Calculated properties

SrBa2F6 in P-3m1, trigonal was studied in DFT (PBEsol), where its static dielectric constant equals 8.4. When AlP (F-43m) at ambient pressure is measured, the static permittivity is 9.8 (compilation). zinc-blende AlP in F-43m (at 1.5 GPa) was studied in RPBE+D3, where its static dielectric constant equals 10.1. In the lab, unstrained SiO2 (cristobalite, P41212) shows a static permittivity of 3.81 (ceramic, microwave frequency). Within DFT (PBEsol), α-cristobalite SiO2 (under biaxial strain of +1% in the (100) plane) is found to have a static dielectric constant of 4.0. Al3As2Sb in Imm2 (+1.6% uniaxial strain along [100]) was studied in DFT (PBEsol) (remark: doubtful), where its static dielectric constant equals 12.5. When SnO2 (P42/mnm) is measured, the static permittivity is 9 (ceramic). SnO2 in P3_221, trigonal was studied in DFT (LDA), where its static dielectric constant equals 10.3. elpasolite Cs2LiLaCl6 in Fm-3m, cubic was studied in DFT (PBEsol), where its static dielectric constant equals 11.4. Experimentally, unstrained AlN (P63mc) has a static permittivity of 8.7 (ceramic, at 1 MHz). Within DFT (PBE), wurtzite AlN in P63mc (-0.75% biaxial strain in the (0001) plane) is found to have a static dielectric constant of 8.6. Within DFT (PBEsol), ScInN2 in P4/mmm, tetragonal (remark: doubtful) is found to have a static dielectric constant of 62.4. hexagonal KLiSO4 was studied in DFT (PBE), where its static dielectric constant equals 5.9. SiP2O7 in P63/m was studied in DFT (PBE), where its static dielectric constant equals 6.2. demicheleite-(Br) (BiSBr) in Pnma was studied in PBE+D3(BJ), where its static dielectric constant equals 34.4. Cs2SiF6 in Fm-3m, cubic was studied in r2SCAN+D3(BJ), where its static dielectric constant equals 4.7.